DFT results

## CoRu6Cu5 (Immm)
PBEsol results
V/N: 12 A^3/atom

## AgGaS$_2$ (P3m1)
PBEsol results
V/N: 18 A^3/atom
expt.: AgGaS2 (I-42d): volume 21.15 Å³/atom (diffraction)

## Ba$_2$BiBr (R$\bar{3}$m)
HSEsol results
V/N: 42 A^3/atom

## Cu$_2$GeSe$_3$ (Cc)
PET-OMat-S (machine-learned potential) results
V/N: 22 A^3/atom
expt.: volume 21.48 Å³/atom (293 K, diffraction)

## SnGe$_2$SiSe$_8$ (P$\bar{4}$), +0.5% biaxial strain in the (100) plane
r2SCAN results
V/N: 29 A^3/atom

## NpCl$_4$ (I4$_1$/amd)
PBEsol results
V/N: 25 A^3/atom
expt.: volume 25.38 Å³/atom (diffraction)

## MnNiAl2 (P4/mmm)
r2SCAN results
V/N: 13 A^3/atom

## LaSeBr (Pnma)
r2SCAN results
V/N: 28 A^3/atom

## MgAu$_4$P$_2$ (P4$_2$/mnm)
MACE-MPA-0 (machine-learned potential) results
V/N: 19 A^3/atom

## rock-salt HgO (Fm-3m)
AM05 results
V/N: 14 A^3/atom
expt.: HgO (Imm2): volume 16.13 Å³/atom (diffraction)

## SrCu2O2 (I41/amd), +2.25% uniaxial strain along [110]
r2SCAN results
V/N: 15 A^3/atom

## NiAs-type ZrTe
PET-OMAD-S (machine-learned potential) results
V/N: 23 A^3/atom
expt.: volume 22.49 Å³/atom (diffraction)

## C$_{10}$H$_5$F$_5$Fe (P2$_1$/m), at 2 GPa
rVV10 results
V/N: 9 A^3/atom
expt.: C10H5F5Fe (P21/m) at ambient pressure: volume 10.81 Å³/atom (100 K, diffraction)

## Sc$_4$Co$_2$Cu (R$\bar{3}$m)
r2SCAN results
V/N: 17 A^3/atom

## AgH2OCl (Pmma), +2% biaxial strain in the (001) plane
PBEsol results
V/N: 13 A^3/atom

## FeRh$_2$Ge (Fm$\bar{3}$m)
r2SCAN results
V/N: 13 A^3/atom

## Se (C2221), -2% uniaxial strain along [010]
rev-vdW-DF2 results
V/N: 28 A^3/atom
expt.: unstrained Se (P21/c): volume 29.25 Å³/atom (150 K, diffraction)

## Mo$_4$GaTe$_4$Se$_4$ (F$\bar{4}$3m)
MS1 results
V/N: 23 A^3/atom
expt.: volume 23.03 Å³/atom (diffraction)

## CsRbPdGe$_2$ (P$\bar{6}$m2)
HISS+SOC results
V/N: 45 A^3/atom

## Ru$_3$Ir$_4$Co (Amm2), +1.5% uniaxial strain along [100]
r2SCAN results
V/N: 14 A^3/atom

## HoNi3B2 (P6/mmm)
r2SCAN results
remark: not the ground state
V/N: 11 A^3/atom

## BaCrO$_4$ (I4$_1$/a), -1% uniaxial strain along [100]
r2SCAN results
V/N: 16 A^3/atom
expt.: unstrained BaCrO4 (Pnma): volume 15.38 Å³/atom (diffraction)

## CuGaSi$_2$O$_6$ (R3), -1% biaxial strain in the (0001) plane
SevenNet-l3i5 (machine-learned potential) results
V/N: 9 A^3/atom

## Mg$_3$BeN$_2$O (P4/mmm)
CHGNet 0.3.0 (machine-learned potential) results
V/N: 10 A^3/atom